First-principles data

compound & space group & case & method & remark & result & experimental value \\
\hline
Hf2Zr2C2SeS & P3m1 & P3m1 order with 37% unlike pairs & HSE & - & computed bandgap 0.00 eV & - \\
MnNbZn4 & F-43m & - & LDA & - & net spin moment 0.12 μB per atom & - \\
orthorhombic Sr₂MnF₆ & Cmce & on the lattice of Sr2CuF6 & GGA-PBEsol & - & average electron effective mass 1.17 m_0 & - \\
monoclinic Y₂C₃N₆ & C2/m & +1% uniaxial strain along [010] & r²SCAN & doubtful & hole eff. mass (directional harmonic avg.) 1.582 m_0 & - \\
tetragonal BSb (boron antimonide) & P4₂/mnm & - & HSE & - & computed E_g (direct) 1.355 eV; hole eff. mass (directional harmonic avg.) 0.268 m_0 & - \\
Y4CoPtPd & P2/m & - & r²SCAN & - & bulk modulus 85 GPa & - \\
tetragonal Na₄TeO₅ & I4 & - & HSE & - & computed bandgap 3.58 eV & - \\
hexagonal ZrNb₂AlC₂ & P6₃/mmc & - & SOGGA & - & average volume per atom 13.7 Å³/atom & - \\
tetragonal Al₃N₂As & I4̄m2 & -0.75% biaxial strain in the (001) plane & HSEsol & - & computed bandgap 0.00 eV & - \\
orthorhombic Mn₇Ni & Pmmm & - & GGA-PBEsol & doubtful & net spin moment 0.06 μB per atom & - \\
tetragonal KAlTe₂ & P4₂/m & - & SevenNet-l3i5+D3(BJ) (machine-learned potential) & - & Debye temperature from elastic wave velocities 98.56 K & - \\
monoclinic ordered Mg₀.₁₂₅Zn₀.₈₇₅O & Cm & - & GGA-PBEsol & - & average electron effective mass 0.17 m_0 & - \\
monoclinic Hf₂NiSi₂ & C2/m & - & HSE & - & formation enthalpy -0.93 eV atom⁻¹ & - \\
corundum-type vanadium(III) oxide & R3̄c & -1% biaxial strain in the (11-20) plane & PBEsol+DMFT & - & largest long-lived d-shell local moment in the paramagnetic state 1.644 Bohr magnetons; largest instantaneous d-shell magnetic moment 2.065 Bohr magnetons; quasiparticle mass renormalisation 4.924 & - \\
CaScIrPt & Amm2 & - & MACE-MPA-0 (machine-learned potential) & doubtful: it relaxed to a cell whose proportions differ from the given one's by over 8% & bulk modulus 73 GPa & - \\
C6H10BrNO2 & P-1 & - & HSE06+D3 & - & ρ 1.809 g/cm3; average nearest-neighbor distance 1.171 Å; unit-cell parameter a 5.925 Å; cell parameter along the b axis 6.436 Å; unit-cell parameter c 11.54 Å; average distance from the Br site to the atoms in its nearest-neighbour shell 1.975 Å & - \\
orthorhombic Ti₂Pd₂GaSb & Pmm2 & - & r²SCAN & - & configurational energy (I4̄2d ordering taken as zero) 16.23 meV per atom & - \\
tetragonal LuCu₂O₄ & I4₁/a & - & BEEF-vdW & - & computed bandgap 0.00 eV & - \\
A15 Cr₃Pt & - & at 10 GPa & GGA-PBEsol & - & average volume per atom 11.9 Å³/atom & Cr3Pt (Pm-3n) at ambient pressure: volume = 13.03 Å³/atom (diffraction) \\
β-mercuric sulfide & - & +2.4% uniaxial strain along [110] & AM05 & - & strain-induced change in total energy 2.043 meV per atom; uniaxial stress (tension positive) 1.055 GPa & - \\
MgCd4S3Te2 & R3m & - & PET-OMat-S (machine-learned potential) & - & formation enthalpy -0.62 eV atom⁻¹ & - \\
rhombohedral Mn₂Ti₃AlS₈ & R3̄m & - & HSE & - & net spin moment 0.50 μB per atom & - \\
orthorhombic Ba₂HfSTe₂Se & Immm & - & B3PW91 & - & computed bandgap 1.22 eV & - \\
cubic TlPtF₃ & Pm3̄m & - & BLYP & - & average volume per atom 17.9 Å³/atom & - \\
monoclinic MgZn₂Cl₆ & C2/m & -1.5% biaxial strain in the (001) plane & HSE & - & computed bandgap 5.96 eV & - \\
hexagonal Sr₂NiCuP₂ & P6̄m2 & - & PET-OMat-S (machine-learned potential) & - & average volume per atom 20.5 Å³/atom & - \\
trigonal ordered In₀.₂₅Ga₀.₇₅TlSe₂ & P3m1 & +1% biaxial strain in the (0001) plane & r2SCAN+D3(BJ) & - & unit-cell parameter a 3.997 Å; unit-cell parameter c 32.92 Å; ρ 6.465 g/cm3; average nearest-neighbor distance 2.612 Å; shortest In–X distance (X in the first shell) 2.633 Å; longest In bond length in the first coordination shell 2.790 Å & - \\
D019 MoCo3 & P63/mmc & +1% biaxial strain in the (0001) plane, other dimensions held & EAM (force field) & - & strain-induced change in total energy 2.770 meV per atom; average in-plane normal stress (+ tensile, − compressive) 3.574 GPa & - \\
tetragonal UBi₂ (uranium dibismuthide) & P4/nmm & - & MACE-MPA-0 (machine-learned potential) & not the ground state & G_Hill 29.34 GPa; E_VRH 76.28 GPa; single-crystal elastic constant C11 102.1 GPa; single-crystal elastic constant C12 70.35 GPa; single-crystal elastic constant C13 29.14 GPa; single-crystal elastic constant C33 113.2 GPa & - \\
Ga3B2SbN3As3 & P31m & - & PET-OMat-S (machine-learned potential) & - & average volume per atom 15.3 Å³/atom & - \\
trigonal CoNi₃Cu₂ & P3̄m1 & - & PET-OMat-S (machine-learned potential) & - & bulk modulus 177 GPa & - \\
monoclinic C₈H₁₀ & P2₁/c & at 2 GPa & DSH & - & computed E_g (direct) 6.625 eV & - \\